Computed values

Q: What does r²SCAN give for AgCuIn4 (space group P4/mmm)?
A: The DOS within ~0.4 eV of EF is 0.336 states/eV per atom.

Task: estimate the GGA-PBEsol result for InGaAl4P6 (space group P3m1, no. 156) ((0001) in-plane biaxial strain of -3%, no out-of-plane cell relaxation).
Answer: static dielectric constant ε0 11.0

Task: estimate the r²SCAN result for TiSi3C4 (space group P-4m2) (at 8 GPa).
Answer: dilatation ΔV/V -3.520 %

Task: estimate the DD-r²SCANH result for SrGeSO6 (space group P312, no. 149).
Answer: theoretical energy gap 7.47 eV

Q: What does HSE give for CdCl2 (space group P42/mnm)?
A: The theoretical energy gap is 3.91 eV.
In experiments on CdCl2 (phase not stated), the band gap is 6.7 eV (35 K, approximate, onset of interband transition above exciton peak, reflectance).

Q: What does HSE give for Cu2PtAl3 (space group Cmmm)?
A: The DOS within ~0.2 eV of EF is 0.211 states/eV per atom.

Task: estimate the GGA-PBEsol result for Zr3Pt2LiZn3 (space group P-62m, no. 189).
Answer: softest optical mode frequency at q = 0 (negative if unstable) 100.8 cm-1

Task: estimate the GGA-PBEsol result for rhombohedral BiFeO3 (space group R3c, no. 161) (-2% (0001) biaxial strain).
Answer: maximum local spin moment 3.482 μ_B, strain-induced change in total energy 9.572 meV/atom and average in-plane normal stress (+ tensile, − compressive) -6.431 GPa
Experiment gives unstrained BiFeO3 (rhombohedrally distorted perovskite, R3c) an ordered moment of 4.11 μB (single crystal, for Fe).

Q: What does MACE-MPA-0 (machine-learned potential) give for Nb6CN2 (space group P-31m, no. 162)?
A: The second-order elastic constant C44 is 74.22 GPa, the maximum phonon frequency at Γ (simulation cell) is 529.3 cm-1, the energy of mixing ΔE_mix (reference states: Nb2N and Nb2C, both in space group P-31m) is 21.92 meV/atom, the polycrystalline Poisson's ratio ν (Hill average) is 0.365, the aggregate compressional wave velocity VP is 6.668 km/s and the isotropic aggregate VS is 3.070 km/s.

Task: estimate the rVV10 result for NbS2 (space group R-3m) (-0.5% biaxial strain in the (0001) plane).
Answer: DOS within ~0.2 eV of EF 0.641 states/eV per atom, Fermi-surface average of vF 4.120 10⁵ m/s, strain-induced change in total energy 0.510 meV/atom and average in-plane normal stress (+ tensile, − compressive) -0.842 GPa

Q: What does GGA-PBEsol give for L12 Ni3Sn (space group Pm-3m, no. 221) (remark: doubtful)?
A: The electron-phonon coupling parameter is 0.094 and the mean free path le of conduction electrons at 300 K is 19.03 nm.

Task: estimate the evGW@r²SCAN result for BaCuAgSnS3Se (space group P1, no. 1).
Answer: theoretical energy gap 2.07 eV

Q: What does GGA-PBEsol give for Sr2AlNbO6 (space group I4/m)?
A: The softest optical mode frequency at q = 0 (negative if unstable) is 17.92 cm-1, the average electronic part of the relative permittivity is 4.640, the zero-frequency electronic refractive index (directional average) is 2.154 and the signed birefringence (nε − nω) is 0.003.

Task: estimate the r²SCAN result for Pb2Fe2OS2F2 (space group I4/mmm, no. 139) (at p = 2 GPa).
Answer: maximum local spin moment 3.405 μ_B

Task: estimate the GGA-PBEsol result for MgGa2Se2Te2 (space group C2, no. 5) (+1% (100) biaxial strain).
Answer: strain-induced change in total energy 0.839 meV/atom and average in-plane normal stress (+ tensile, − compressive) 0.468 GPa

Q: What does r²SCAN give for Mg6Ga3Si2Ge (space group C2) (-0.8% biaxial strain in the (001) plane)?
A: The largest Mg–ligand distance in the first coordination shell is 2.936 Å and the strain along the (001) plane normal is 0.470 %.

Q: What does r²SCAN-L give for LiYPtSn (space group F-43m, no. 216)?
A: The volume is 18.9 Å³/atom.

Q: What does PET-OMat-S (machine-learned potential) give for BaSr3I4Br4 (space group Pm, no. 6)?
A: The G_Hill is 10.56 GPa, the Young's modulus E in the Hill approximation is 27.89 GPa, the maximum phonon frequency at Γ (simulation cell) is 124.0 cm-1, the energy of mixing ΔE_mix (reference states: BaIBr and SrIBr, both in space group Pnma) is 3.599 meV/atom, the polycrystalline Poisson's ratio ν (Hill average) is 0.321 and the aggregate compressional wave velocity VP is 2.900 km/s.

Task: estimate the GGA-PBEsol result for ZrIn2Si (space group I4/mmm, no. 139).
Answer: orientation-averaged ρλ product 11.48 10⁻¹⁶ Ω m², basal-plane resistivity scaling figure of merit (ρ0λ) 11.67 10⁻¹⁶ Ω m², ρλ figure of merit for c-axis transport 11.12 10⁻¹⁶ Ω m², polycrystalline Poisson's ratio ν (Hill average) 0.299, aggregate compressional wave velocity VP 4.660 km/s and isotropic aggregate VS 2.493 km/s

Task: estimate the r²SCAN result for Mg4Mn4SnSi2Ge (space group I4mm, no. 107).
Answer: DOS within ~0.4 eV of EF 0.473 states/eV per atom, spin polarisation near the Fermi level -12.82 %, maximum phonon frequency at Γ (simulation cell) 311.7 cm-1, maximum local spin moment 3.557 μ_B and energy of mixing ΔE_mix (reference states: Mg4Mn4Si3Ge and Mg4Mn4Sn3Ge, both in space group I4mm) 17.51 meV/atom

Q: What does r²SCAN give for Ca2Au2AsBi (space group P3m1, no. 156) (remark: without LO-TO splitting)?
A: The highest phonon wavenumber at q = 0 (without LO–TO splitting) is 197 cm-1.

Task: estimate the TPSS result for BaTa2S6 (space group P-31m, no. 162) (remark: doubtful).
Answer: effective mass of electrons 0.98 m0

Q: What does WC give for SrLaYAg (space group P4mm, no. 99) (using the CaLaYAg cell parameters)?
A: The DOS within ~0.2 eV of EF is 1.030 states/eV per atom.

Q: What does CAM-B3LYP give for Hg3STeSe (space group P2_1, no. 4) (remark: doubtful: it includes the strain energy of another functional's geometry)?
A: The energy of mixing ΔE_mix (reference states: Hg3SSe2 and Hg3STe2, both in space group Cmc21) is 3.461 meV/atom.